With GGA-PBE, we obtain for the lithium niobium bismuth oxide Li₂NbBiO₆ [R-3, No. 148] (uniaxial [0001] strain of +1.5%) a calculated band gap of 1.47 eV. With WC, we obtain for a 2D slab of GeSe (germanium selenide) a calculated band gap of 0.89 eV. With LDA, we obtain for ScIn3O6 [P-3m1] a calculated band gap of 1.00 eV. Calculations on sinoite (disilicon dinitride oxide) (uniaxial [100] strain of +2.4%) with LDA yield a calculated band gap of 4.73 eV. With r²SCAN, we obtain for the tin germanide SnGe₃ [R3m, No. 160] (uniaxial [11-20] strain of -1.5%) a calculated band gap of 0.00 eV. With WC, we obtain for cubic LaAlO3 [Pm-3m] (+3.38% shear strain between [001] and [110]) a calculated band gap of 3.35 eV. When unstrained LaAlO3 (R-3c) is measured, the band gap is 5.6 eV (single crystal, optical measurement). With GGA-PBE, we obtain for Fe₂Co₇Ni intermetallic [P3m1, No. 156] ((0001) biaxial strain, ε = +1.5%) a calculated band gap of 0.00 eV. With GGA-PBEsol, we obtain for TaBGe₂ [R3m, No. 160] a calculated band gap of 0.00 eV. Calculations on HfSSe [P-3m1, No. 164] with GGA-PBE yield a calculated band gap of 0.25 eV. Calculations on Li₈PbO₆ (octalithium plumbate) [R-3, No. 148] (applied [1-100]–[0001] shear of +4.5%) with GGA-PBEsol yield a calculated band gap of 2.53 eV. Calculations on the lead germanide PbGe₇ [Pmm2, No. 25] with GFN1-xTB (tight binding) yield a calculated band gap of 0.00 eV. Calculations on the mercury zinc selenide Hg₃Zn₅Se₈ [Pm, No. 6] ((001) biaxial strain, ε = +2%) with HSE yield a calculated band gap of 0.88 eV. With GGA-PBEsol, we obtain for 3C-SiC [F-43m] (+3% uniaxial strain along [110]) a calculated band gap of 0.95 eV. Experimentally, unstrained SiC (3C, F-43m) has a band gap of 2.39 eV (298 K). Calculations on W₃TaS₇Se [P3m1, No. 156] (applied [1-100]–[0001] shear of +1.5%) with optB88-vdW yield a calculated band gap of 0.00 eV. Calculations on the indium gallium arsenide InGa₂As₃ [I-4m2, No. 119] ((001) biaxial strain, ε = -1.6%) with PBE+SOC (remark: doubtful: the gap is so narrow that the bands may be crossed or inverted) yield a calculated band gap of 0.03 eV. With PBE0, we obtain for HfZrO₄ (HZO) [P-4m2, No. 115] (applied [001]–[110] shear of +4.5%) a calculated band gap of 6.75 eV. With LDA, we obtain for Cd₂AsPTe₆ [Cm, No. 8] (+1.5% uniaxial deformation along [010], cell otherwise fixed) a calculated band gap of 0.00 eV. Calculations on Co5Pd3SiGe3 [P3m1] (on the lattice of Co5Ni3SiGe3) with GGA-PBEsol yield a calculated band gap of 0.00 eV. With LDA, we obtain for Ta5MoC3N3 [P3m1] (+1% uniaxial strain along [11-20]) a calculated band gap of 0.00 eV. With LDA, we obtain for ReMoS₂Se₂ [P-6m2, No. 187] ((0001) biaxial strain, ε = -0.8%) a calculated band gap of 0.00 eV. With GGA-PBE, we obtain for PtCdGa4Bi4 [C222] (at 4.5 GPa) a calculated band gap of 0.00 eV. Calculations on Ru₂IrNi₂Al₅ intermetallic [P4mm, No. 99] ((001) biaxial strain, ε = +1.5%) with GGA-PBE yield a calculated band gap of 0.00 eV. With HSEsol, we obtain for CdCO3 [R-3c] (on the lattice of MnCO3) a calculated band gap of 5.22 eV. Calculations on LiNaO₈Cl₂ [Amm2, No. 38] ((100) biaxial strain, ε = +1.2%) with HSE03 yield a calculated band gap of 7.05 eV. Calculations on Ga3AlP3As [Cm] (+3% biaxial strain in the (001) plane, other dimensions held) with PBE+D3 yield a calculated band gap of 0.92 eV. With AM05, we obtain for Pb₇S₄Se₃ [R-3m, No. 166] (R-3m ordered phase, 14% dissimilar pairs) a calculated band gap of 0.25 eV. Calculations on GeZr2SiO8 [Cmm2] (Cmm2 order with 60% unlike pairs) with r2SCANh yield a calculated band gap of 4.07 eV. Calculations on the zirconium tin selenide ZrSnSe₄ [I-4, No. 82] ((110) plane strained biaxially by +4.5%, remaining dimensions unchanged) with r²SCAN yield a calculated band gap of 1.13 eV. Calculations on Si₂GeC [Cm, No. 8] (under an applied pressure of 16 GPa) with PBE+D3 yield a calculated band gap of 0.00 eV. Calculations on the bismuth ruthenium iron oxide Bi₂RuFeO₆ [R3, No. 146] (uniaxial [0001] strain of +3.6%) with PBE+U yield a calculated band gap of 0.00 eV. With WC, we obtain for RuRhCo2Al4 [Pmm2] (+1.5% uniaxial strain along [001]) a calculated band gap of 0.00 eV. With rVV10, we obtain for Al2NP [P-6m2] a calculated band gap of 0.37 eV.